Calculated properties

Ga₂SeTe₂ [Cc] | sX-LDA | computed electronic band gap 1.71 eV; vs observed: Ga2SeTe2 (defect zincblende, vacancies without long-range order, F-43m): band gap 1.27 eV (optical transmission and reflectance)
ScInGa₂N₄ [I4̄], on the lattice of YInGa2N4 | DD-r2SCANH | computed electronic band gap 2.99 eV